When the cadmium aluminum indium selenide CdAlInSe₄ (space group I4̄, #82) is calculated with DFT (PBEsol), the E_form is -0.65 eV/atom. When xenotime-type LuPO₄ is calculated with DFT (PBEsol), the Voigt–Reuss–Hill shear modulus is 72.13 GPa, the polycrystalline Young's modulus (Hill) is 187.7 GPa, the c11 is 293.9 GPa, the c12 is 32.75 GPa, the c13 is 104.2 GPa and the c33 is 381.8 GPa. When it is measured, the shear modulus is 73.3 GPa (Hill average of elastic constants measured by Brillouin scattering), the Young's modulus is 192.1 GPa (Hill average of elastic constants measured by Brillouin scattering), the C11 is 320 GPa (Brillouin scattering), the C12 is 36 GPa (Brillouin scattering), the C13 is 115 GPa (Brillouin scattering) and the C33 is 382 GPa (Brillouin scattering). We ran r2SCAN meta-GGA on intermetallic AlTi (space group P6₃/mmc, #194) and found that its electronic DOS in a window of about ±0.2 eV centered on the Fermi energy is 1.064 states/eV per atom, its average electron speed at the Fermi level is 3.236 10⁵ m/s, its Voigt–Reuss–Hill shear modulus is 53.21 GPa, its polycrystalline Young's modulus (Hill) is 138.0 GPa, its c11 is 149.8 GPa and its c12 is 92.66 GPa. As measured, AlTi (L1_0 (gamma), P4/mmm) has a Young's modulus of 176.9 GPa (polycrystal, 298 K, single-phase, composition off-stoichiometric, as extruded, tensile test). As measured, AlTi (P4/mmm) has a shear modulus of 66 GPa. We ran DFT (PBEsol) on the tungsten hafnium nitride WHfN₂ (space group P6̄m2, #187) (lattice parameters set to WMoN₂ values) and found that its electronic DOS in a window of about ±0.2 eV centered on the Fermi energy is 0.187 states/eV per atom, its average electron speed at the Fermi level is 3.113 10⁵ m/s, its unscreened plasma energy averaged over polarisation directions is 2.418 eV, its ab-plane unscreened plasma frequency is 2.849 eV, its direction-averaged ρλ is 32.53 10⁻¹⁶ Ω m² and its basal-plane ρλ is 24.06 10⁻¹⁶ Ω m². We ran DFT (PBEsol) on B3 BeSe (biaxially strained by -1.5% in the (001) plane) and found that its Poisson's ratio νH in the Hill approximation is 0.235, its polycrystalline longitudinal sound velocity is 6.019 km/s, its transverse wave speed cT in a polycrystalline solid is 3.543 km/s and its Debye temperature from elastic constants is 459.1 K. We ran GW (G0W0 from PBE) on MgCN2 (space group R-3m) and found that its theoretical Eg^dir is 6.612 eV. We ran DFT (PBEsol) on nickeline (NiAs) (biaxially strained by +1% in the (0001) plane) (remark: doubtful) and found that its average electron speed at the Fermi level is 5.210 10⁵ m/s. When rock-salt TiN (at a pressure of 10 GPa) is calculated with r2SCAN meta-GGA, the theoretical energy gap is 0.00 eV. Measurements on TiN (rock-salt (B1), Fm-3m) at ambient pressure find a band gap of 0 eV (a metal, no gap). We ran DFT (PBEsol) on the magnesium lead sulfide MgPb₃S₄ (space group Pm3̄m, #221) and found that its E_form is -0.68 eV/atom. When ordered Hf₀.₅Ti₀.₅C (space group P4/mmm, #123) is calculated with DFT (PBE), the electronic DOS in a window of about ±0.2 eV centered on the Fermi energy is 0.148 states/eV per atom. We ran GW (G0W0 from PBE) on rock-salt TlBr (space group Fm-3m) and found that its theoretical Eg^dir is 3.087 eV. Experimentally, TlBr (CsCl structure, Pm-3m) has a smallest direct gap of 3.02 eV (4.2 K, X6+ to X6-). When the strontium mercury oxide SrHgO₂ (space group R3̄m, #166) (biaxially strained by -1.5% in the (0001) plane) is calculated with GLLB-SC, the theoretical energy gap is 4.51 eV.